DFT results

HSE06 predicts that MgGeAs₂ [I4̄2d, no. 122] has a calculated bandgap of 1.6 eV.

DD-r²SCANH with spin-orbit coupling gives Ca₂AsI [R3̄m, no. 166] a calculated bandgap of 2.6 eV.

r2SCAN gives MgCd2ZnTe4 [I-4] a calculated bandgap of 1.7 eV.

r2SCAN predicts that L12 Ni₃Si has a calculated bandgap of 0.0 eV. In the lab, it shows a band gap of 0 eV (metallic, no gap).

r2SCAN gives CrSi₂ [I4/mmm, no. 139] a calculated bandgap of 0.0 eV. Experimentally, CrSi2 (phase not stated) has a band gap of 0.3 eV (single crystal, thermal gap from resistivity slope, high-temperature resistivity).

HSE06 predicts that ThTaN3 [Pnma] has a calculated bandgap of 1.5 eV.

r2SCAN predicts that ordered Cd₀.₂₅Zn₀.₇₅Se [P4̄3m, no. 215] has a calculated bandgap of 1.6 eV. In the lab, Cd0.25Zn0.75Se (alloy, F-43m) shows a band gap of 2.46 eV (film, 15 K, photoluminescence).

r2SCAN predicts that Sc6Co2Si [P-62m] has a calculated bandgap of 0.0 eV.

r2SCAN gives Heusler Pd₂HfAl [Fm3̄m, no. 225] a calculated bandgap of 0.0 eV. In experiments on it, the band gap is 0 eV (L2_1, a metal, no gap).

HSE06 gives CdSe₂O₅ [C2/c, no. 15] a calculated bandgap of 4.6 eV.

r2SCAN gives ScCu₂ [I4/mmm, no. 139] a calculated bandgap of 0.0 eV.

r²SCAN+rVV10 predicts that SrAl2O4 [P21] has a calculated bandgap of 4.9 eV. In experiments on it, the band gap is 6.5 eV.

r²SCAN+rVV10 gives LaGaBi₂ [P6/mmm, no. 191] a calculated bandgap of 0.0 eV.

r2SCAN gives Ni4SnAs3 [Imm2] a calculated bandgap of 0.0 eV.

an optimally tuned hybrid predicts that CaO3 [Aea2] has a calculated bandgap of 7.0 eV.

r2SCAN predicts that TiAl3-type Pd₃In has a calculated bandgap of 0.0 eV.

r2SCAN gives WNi₃ [I4/mmm, no. 139] a calculated bandgap of 0.0 eV.

GW (G₀W₀@HSE06) gives InGa₂N₃ [Cmc2₁, no. 36] (start: HSE06) a calculated bandgap of 2.7 eV.

G0W0 with spin-orbit coupling predicts that Rb₂Se₂O₇ [C2/c, no. 15] has a calculated bandgap of 7.1 eV.

r²SCAN+rVV10 gives Sc₅GaTe₄ [I4/m, no. 87] a calculated bandgap of 0.0 eV.

DD-RSH-CAM with spin-orbit coupling gives RbScO₂ [P6₃/mmc, no. 194] a calculated bandgap of 6.6 eV.

HSE06 gives BaAs₂P [C2/m, no. 12] a calculated bandgap of 0.3 eV.

G0W0 with spin-orbit coupling predicts that ordered Mg₀.₅Cd₀.₅O [R3̄m, no. 166] has a calculated bandgap of 3.4 eV.

HSE06 predicts that ordered GeTe₀.₈₇₅Se₀.₁₂₅ [R3m, no. 160] has a calculated bandgap of 0.6 eV.